When CoWP (Pnma) (+1.2% biaxial strain in the (001) plane) is calculated with PET-OMat-S (machine-learned potential), the volume is 12 Å³/atom.
We ran MACE-MPA-0 (machine-learned potential) on intermetallic TiNbCu₄ (F4̄3m) and found that its lowest optical phonon at the zone centre (negative if imaginary) is 83.61 cm⁻¹.
We ran DFT (LDA) on calcium germanide (CaGe₂) (Cmmm) and found that its density of states within about 0.2 eV of the Fermi level is 0.371 states/eV per atom and its mean Fermi velocity is 7.612 10⁵ m/s.
We ran PW91 on CuAu-ordered Ga2SbAs (P-4m2) (+0.75% biaxial strain in the (100) plane) and found that its energy relative to the unstrained cell is 1.098 meV/atom and its mean in-plane stress, positive in tension is 0.844 GPa.
We ran PET-MAD-S 1.6 (machine-learned potential) on W5Mo2 (I4/mmm) (+2.4% biaxial strain in the (001) plane) and found that its energy relative to the unstrained cell is 22.34 meV/atom and its mean in-plane stress, positive in tension is 9.373 GPa.
We ran DFT (LDA) on pyrite-type FeTe₂ and found that its volume is 20 Å³/atom. As measured, FeTe2 (Pnnm) has a volume of 21.44 Å³/atom (diffraction).
When intermetallic CoAl₃ (Pm3̄m) (-1.2% uniaxial strain along [111]) is calculated with DFT (LDA) (remark: doubtful), the mean Fermi velocity is 5.530 10⁵ m/s.
When lanthanum scandium aluminum oxide (LaScAl₂O₆) (I4̄2m) is calculated with PBEsol0, the computed band gap is 5.4 eV.
We ran PW91 on a 2D slab of molybdenum tantalum selenide (MoTaSe₄) and found that its work function is 5.5 eV.
When intermetallic PtNiAl₃ (P3m1) is calculated with DFT-PBE, the lattice constant a is 4.151 Å, the lattice constant c is 5.075 Å, the density is 7.340 g/cm³ and the mean distance to the nearest neighbour is 2.486 Å.
When rubidium palladium iodide (Rb₂PdI₆) (Fm3̄m) is calculated with DFT-PBEsol, the formation energy is -1.0 eV/atom.
When intermetallic Mn₅FeSn₂ (Amm2) (on the lattice of Mn5FeGe2) is calculated with DFT-PBEsol, the density of states within about 0.2 eV of the Fermi level is 0.824 states/eV per atom, the spin polarisation near the Fermi level is 38.33 % and the largest spin moment on one atom is 1.521 μB.